compound, space group, theory, volume [Å³/atom], experiment
PrH₃O₃, P6₃/m, PBE, 9.9, -
ordered In₀.₅Ga₀.₅P, P3m1, MACE-MPA-0 (machine-learned potential), 23.8, -
ordered Zr₀.₅Ti₀.₅Ta₆, R3̄, EAM (force field), 18.3, -
ZnCdGe2As4, I-4, PET-OMAD-S (machine-learned potential), 23.7, -
Ta2VC3, Immm, PBE, 10.6, -
Pd₂Pt₂SiGe₃, I4mm, PET-OMAD-S (machine-learned potential), 15.3, -
MgCdGe₂P₄, I4̄, PBEsol, 22.0, -
K₂RbBi, Fm3̄m, LDA, 37.2, -
Mg6Zn3CdO10, Pm, SevenNet-0 (machine-learned potential), 10.2, -
InGa₃AlPAs₄, Cm, r2SCAN, 23.3, -
NiFe, Pmma, PBEsol, 10.8, NiFe (P4/mmm): volume 11.49 Å³/atom (diffraction)
YSc3O6, R3, r²SCAN+rVV10, 12.2, -
SnSSe, P1, PBEsol, 29.0, -
Hf₇TiC₅, Cm, r2SCAN, 14.8, -
Zr3Si3N8, R3, PBEsol, 11.7, -
MgPb₂Br₆, P3̄1m, PET-MAD-S 1.6+D3(BJ) (machine-learned potential), 32.0, -